TaPbSe2 (P-6m2), at 2 GPa by DFT-PBEsol → lattice constant a 3.390 Å, lattice constant c 9.284 Å, density 9.814 g/cm³, mean distance to the nearest neighbour 2.671 Å, shortest distance from Pb to its first shell of neighbours 2.977 Å, longest distance from Pb to its first shell of neighbours 2.977 Å; vs measured: TaPbSe2 (P-6m2) at ambient pressure: a = 3.447, c = 9.353 Å (295 K, powder X-ray diffraction)
Al2NP (R3m), -2% (0001) biaxial strain by PBE+D3(BJ) → lattice constant a 3.376 Å, lattice constant c 17.53 Å, density 2.849 g/cm³, mean distance to the nearest neighbour 2.012 Å, shortest distance from Al to its first shell of neighbours 1.897 Å, longest distance from Al to its first shell of neighbours 2.018 Å
HfZr2CN2 (P3m1), uniaxial strain ∥ [0001]: -1.2% by DFT-PBEsol → lattice constant a 3.248 Å, lattice constant c 7.816 Å, density 9.326 g/cm³, mean distance to the nearest neighbour 2.270 Å, shortest distance from C to its first shell of neighbours 2.259 Å, longest distance from C to its first shell of neighbours 2.298 Å
TiCo6Ge6 (P6/mmm), -2% (11-20) biaxial strain by DFT-PBEsol → lattice constant a 4.907 Å, lattice constant c 7.488 Å, density 8.755 g/cm³, mean distance to the nearest neighbour 2.379 Å, shortest distance from Ge to its first shell of neighbours 2.336 Å, longest distance from Ge to its first shell of neighbours 2.597 Å
Al2InAs (P63/mmc), at 2 GPa by DFT-PBEsol → lattice constant a 4.782 Å, lattice constant c 8.305 Å, density 4.921 g/cm³, mean distance to the nearest neighbour 2.729 Å, mean distance from the Al site to its 11 nearest neighbours 3.027 Å
Sc5AlN6 (P2/m), uniaxial strain ∥ [001]: -1% by DFT-PBEsol → lattice constant a 5.423 Å, lattice constant b 3.126 Å, lattice constant c 7.562 Å, density 4.350 g/cm³, mean distance to the nearest neighbour 2.181 Å, shortest distance from N to its first shell of neighbours 2.132 Å
TaWMoP3 (Amm2) by DFT-PBEsol → lattice constant a 3.218 Å, lattice constant b 3.240 Å, lattice constant c 16.87 Å, density 10.45 g/cm³, mean distance to the nearest neighbour 2.462 Å
Rb4SnO4 (P-1), uniaxial strain ∥ [100]: +3% by DFT-PBE → lattice constant a 7.118 Å, lattice constant b 7.118 Å, lattice constant c 9.927 Å, density 4.051 g/cm³, mean distance to the nearest neighbour 2.357 Å, shortest distance from Rb to its first shell of neighbours 2.773 Å; vs measured: Rb4SnO4 (P-1): a = 6.773, b = 6.776, c = 10.122 Å (diffraction, on the paper's own axes)